DFT results

formula & symmetry & system & method & remark & result & experiment \\
\hline
Heusler LiAg2In & Fm-3m & (110) surface, 7.1 Å film & r2SCAN & doubtful: the cell's symmetry or starting geometry may have kept it from a lower structure & average DOS within approximately ±0.2 eV of the Fermi level 0.455 states/eV per atom & - \\
tetragonal FeO$_{4}$Sr$_{2}$(0 0 1) & I4/mmm, tetragonal & film 6.2 angstroms in thickness & PBE & doubtful & average DOS within approximately ±0.2 eV of the Fermi level 0.202 states/eV per atom; DOS spin polarization near E$_{F}$ -29.60 % & - \\
monoclinic GePt$_{2}$Si & P2$_{1}$, monoclinic & - & PBEsol & - & average DOS within approximately ±0.2 eV of the Fermi level 0.311 states/eV per atom & - \\
CoAg & R-3m & - & PBE & - & average DOS within approximately ±0.2 eV of the Fermi level 0.985 states/eV per atom; average v$_{F}$ 3.558 10⁵ m/s; DOS spin polarization near E$_{F}$ -69.48 %; maximum site-projected spin moment 1.793 μ_B & - \\
NaCl-type GdN & - & - & PBE & - & average DOS within approximately ±0.2 eV of the Fermi level 0.050 states/eV per atom; DOS spin polarization near E$_{F}$ 78.88 %; maximum site-projected spin moment 7.124 μ_B & GdN (Fm-3m): ordered moment = 7 μB (film, 79.4 nm, for Gd, SQUID saturation magnetisation) \\
orthorhombic Sb$_{2}$Te$_{3}$(0 1 0) & Immm, orthorhombic & film 6.2 angstroms in thickness & LDA & doubtful & average DOS within approximately ±0.2 eV of the Fermi level 0.435 states/eV per atom & - \\
tetragonal C$_{2}$La(1 1 0) & - & film 16.5 angstroms in thickness & PBEsol & - & average DOS within approximately ±0.2 eV of the Fermi level 0.338 states/eV per atom & - \\
cubic H$_{2}$Ti(1 1 0) & - & film 14.1 angstroms in thickness & PBE & - & average DOS within approximately ±0.2 eV of the Fermi level 0.558 states/eV per atom & - \\
monoclinic AuBi$_{2}$PdSn$_{6}$ & P2, monoclinic & - & PBEsol & doubtful & average DOS within approximately ±0.2 eV of the Fermi level 0.385 states/eV per atom & - \\
tetragonal HfN$_{3}$Zr$_{2}$(1 1 0) & I4/mmm, tetragonal & film 4.6 angstroms in thickness & rev-vdW-DF2 & - & average DOS within approximately ±0.2 eV of the Fermi level 0.465 states/eV per atom & - \\
SrMn2As2 & P-3m1 & (11-20) surface, 7.9 Å film & r2SCAN & not the ground state & average DOS within approximately ±0.2 eV of the Fermi level 0.494 states/eV per atom; DOS spin polarization near E$_{F}$ 6.72 %; maximum site-projected spin moment 3.548 μ_B & - \\
trigonal Ta$_{2}$Ti(0001) & P$\bar{3}$m1, trigonal & film 5.7 angstroms in thickness & vdW-DF2 & - & average DOS within approximately ±0.2 eV of the Fermi level 1.300 states/eV per atom & - \\
orthorhombic MoSi$_{4}$W(1 0 0) & Cmmm, orthorhombic & film 9.1 angstroms in thickness & PBEsol & - & average DOS within approximately ±0.2 eV of the Fermi level 0.464 states/eV per atom & - \\
VS2 & P-3m1 & sheet, 1 layer & LDA & - & average DOS within approximately ±0.2 eV of the Fermi level 0.770 states/eV per atom & - \\
Pb3CSe & P3m1 & sheet, 2 layers & rev-vdW-DF2 & - & average DOS within approximately ±0.2 eV of the Fermi level 0.423 states/eV per atom & - \\
WVO4 & Cmmm & (010) surface, 6.7 Å film & PBE & - & average DOS within approximately ±0.2 eV of the Fermi level 0.605 states/eV per atom & - \\
orthorhombic Co$_{2}$Ge$_{3}$Hf$_{3}$(0 0 1) & Cmcm, orthorhombic & film 13.2 angstroms in thickness & r2SCAN & - & average DOS within approximately ±0.2 eV of the Fermi level 0.624 states/eV per atom & - \\
TiW4 & R-3m & (0001) surface, 4.6 Å film & revPBE & - & average DOS within approximately ±0.2 eV of the Fermi level 1.312 states/eV per atom & - \\
HfTaSi & Ima2 & - & r2SCAN & - & average DOS within approximately ±0.2 eV of the Fermi level 0.491 states/eV per atom & - \\
orthorhombic C$_{3}$Ta$_{2}$V & Immm, orthorhombic & - & LDA & - & average DOS within approximately ±0.2 eV of the Fermi level 0.416 states/eV per atom & - \\
AgSc & - & (110)-oriented film, slab thickness of about 7 Å & PBE & - & average DOS within approximately ±0.2 eV of the Fermi level 1.227 states/eV per atom & - \\
hexagonal C$_{2}$SiTa(11$\bar{2}$0) & P6$_{3}$mc, hexagonal & film 8.0 angstroms in thickness & PBEsol & - & average DOS within approximately ±0.2 eV of the Fermi level 0.322 states/eV per atom & - \\
monoclinic AuHf$_{4}$Zn(1 0 0) & C2/m, monoclinic & film 22.7 angstroms in thickness & BLYP & - & average DOS within approximately ±0.2 eV of the Fermi level 1.017 states/eV per atom & - \\
tetragonal N$_{4}$NbTi$_{3}$(1 0 0) & I4/mmm, tetragonal & film 4.3 angstroms in thickness & PBE & - & average DOS within approximately ±0.2 eV of the Fermi level 0.527 states/eV per atom & - \\
SiC & P63/mmc & (10-10) surface, 4.9 Å film & LDA & - & average DOS within approximately ±0.2 eV of the Fermi level 0.169 states/eV per atom & - \\
HfWO4 & - & (010) film, about 10 Å thick ({110} on the underlying tetragonal axes) & PBE & - & average DOS within approximately ±0.2 eV of the Fermi level 0.699 states/eV per atom & - \\
rhombohedral AuPd(10$\bar{1}$0) & R$\bar{3}$m, rhombohedral & film 4.1 angstroms in thickness & PBE & - & average DOS within approximately ±0.2 eV of the Fermi level 1.040 states/eV per atom & - \\
cubic Ir$_{3}$Mo(1 1 1) & Pm$\bar{3}$m, cubic & film 6.7 angstroms in thickness & PBEsol & - & average DOS within approximately ±0.2 eV of the Fermi level 0.690 states/eV per atom & - \\
WC-type NW(11$\bar{2}$0) & - & film 7.1 angstroms in thickness & PBE & - & average DOS within approximately ±0.2 eV of the Fermi level 0.602 states/eV per atom & - \\
CuAl4 & I4/m & - & PBEsol & - & average DOS within approximately ±0.2 eV of the Fermi level 0.356 states/eV per atom & - \\
SiTi & - & (010)-oriented film, thickness ≈ 8 Å, Ta substituted for the outermost Ti & SCAN & - & average DOS within approximately ±0.2 eV of the Fermi level 0.620 states/eV per atom & - \\
IrMn$_{3}$ & - & (0001)-oriented film, slab thickness of about 8 Å & PBEsol & - & average DOS within approximately ±0.2 eV of the Fermi level 1.222 states/eV per atom & - \\